Calculated properties

CsRbCdNiF₆ (space group #216), ferromagnetic configuration | MS0 | calculated electronic band gap 3.28 eV
LuCuSn₂ (space group #129) | PET-OMAD-S (machine-learned potential) | elastic stiffness coefficient c44 30.70 GPa | Poisson's ratio νH in the Hill approximation 0.278 | polycrystalline longitudinal sound velocity 3.513 km s⁻¹ | shear sound speed (polycrystalline) 1.946 km s⁻¹ | Debye temperature from elastic wave velocities 234.7 K
Li₃AgH₄Se₄ (space group #3) | DFT-r2SCAN | average volume per atom 18.7 Å³ per atom
TiRuNi₃Al₃ (space group #38) | WC | DOS within ~0.2 eV of EF 0.624 states/eV per atom
Ta₃Cu₅ (space group #123), under biaxial strain of +1.6% in the (001) plane | MACE-MPA-0 (machine-learned potential) | total energy per atom referenced to zero strain 3.498 meV per atom | direction-averaged in-plane stress σip (positive for tension) 2.320 GPa
SnBr₂ (stannous bromide) (space group #62) | DD-r2SCANH | calculated smallest valence-to-conduction band gap at the same k-point 3.617 eV; vs observed: band gap = 3.5 eV (single crystal, 300 K, optical absorption)
LiZr₃O₆ (space group #8) | DFT-r2SCAN | cell parameter a 15.20 Å | cell parameter along the b axis 3.188 Å | length of lattice vector c 5.190 Å | crystallographic density Dx 4.974 g/cm3 | average nearest-neighbour interatomic distance 2.025 Å | β (conventional cell) 91.27 degrees
BaSb (space group Fm-3m) | DFT-PBEsol | DOS within ~0.2 eV of EF 1.471 states/eV per atom | average electron speed at the Fermi level 3.900 10⁵ m/s | total energy with respect to the P6̄2m structure 309.1 meV per atom
LiAlPb₂O₆ (space group #162) | DFT-PBEsol | E_form -1.46 eV/atom
PtSi₂O₄ (space group #14), [100] axis strained by -3%, remaining dimensions unchanged | r2SCAN+rVV10 | electron effective mass m* 0.67 m0
AlAu3O6 (space group P-1) | DFT-PBEsol (remark: doubtful: it relaxed to a cell whose proportions differ from the given one's by over 8%) | hole conductivity effective mass (directional harmonic mean) 2.321 m0 | Voigt–Reuss–Hill shear modulus 48.19 GPa | polycrystalline Young's modulus (Hill) 129.7 GPa | Poisson's ratio νH in the Hill approximation 0.346 | polycrystalline longitudinal sound velocity 4.575 km s⁻¹
Na4K2I5Cl (space group C2/m) | SevenNet-l3i5 (machine-learned potential) | bulk elastic modulus 13 GPa
Pb3ZnTe4 (space group R-3m) | PET-MAD-S 1.6 (machine-learned potential) (remark: without LO-TO splitting) | highest optical phonon frequency at Γ 123 cm⁻¹
In₂AlGaSe₄ (space group #1) | PET-OMAD-S (machine-learned potential) | average volume per atom 25.8 Å³ per atom
Xe (xenon) (space group #225), at a pressure of 4.5 GPa | HSE06+D3 | electron effective mass m* 0.44 m0
NaClF₆ (space group #166) | DFT-r2SCAN | average volume per atom 13.8 Å³ per atom
La₂Cr₂C₃ (space group #12), at the lattice parameters of La₂Mo₂C₃ | optPBE-vdW | DOS within ~0.2 eV of EF 0.892 states/eV per atom
CoCu₄Al₅ (space group #12) | MACE-MPA-0 (machine-learned potential) | average volume per atom 13.7 Å³ per atom
PdNi₂ (space group #164), under biaxial strain of +1.5% in the (0001) plane | MEAM (force field) | average volume per atom 12.7 Å³ per atom
Ti₂MnCoSb₂ (space group #160) | SevenNet-0 (machine-learned potential) | lowest optical phonon frequency at Γ (imaginary shown as negative) 75.71 cm⁻¹
In₂AlSb₃ (space group #139), [110] axis strained uniaxially by -3% | DFT-HSE06 | DOS within ~0.2 eV of EF 0.509 states/eV per atom
H₄GeNCl₃ (space group #146), at the lattice parameters of H₄SnNCl₃ | DFT-HSE06 | calculated electronic band gap 3.76 eV
GdAgSe2 (space group I41md) | DFT-HSE06 | magnetization M 1.75 μ_B/atom
Ti₄AuC₂As (space group #187), [112̄0] axis strained uniaxially by +1.5% | DFT-PBEsol | average volume per atom 13.3 Å³ per atom
In₇P₄As₃ (space group #160), R3m atomic arrangement with 43% mixed pairs | DFT-r2SCAN | E_form -0.37 eV/atom
NaCl-type erbium monophosphide, under biaxial strain of +1.2% in the (110) plane | PET-OMat-S (machine-learned potential) (remark: not the ground state) | average volume per atom 22.5 Å³ per atom
TlLiIrCl6 (space group P312) | DFT-PBEsol | average volume per atom 24.2 Å³ per atom
C₂Cl₃N (space group #14), at a pressure of 1.5 GPa | r2SCAN+D3(BJ) | electron effective mass m* 1.46 m0
Ba₄Se₃ (space group #166) | rev-vdW-DF2 | calculated electronic band gap 0.00 eV
SrCaTiO₄ (space group #63) | EV93 (remark: doubtful) | hole conductivity effective mass (directional harmonic mean) 1.516 m0
C₂H₆N₄Se₂ (space group #14), at a pressure of 4.5 GPa | HSE06+D3 | lowest optical phonon frequency at Γ (imaginary shown as negative) 69.84 cm⁻¹
Cd₅ZnSSe₅ (space group #156), under biaxial strain of -2% in the (0001) plane | WC | calculated electronic band gap 0.54 eV